Simulation summary

Compound, Method, Calculated E_gap [eV], expt.
monoclinic WCaSr2O6, DD-RSH-CAM with spin-orbit coupling, 6.0, "optical gap = 3.6 eV (at room temperature, from the onset of optical absorption)"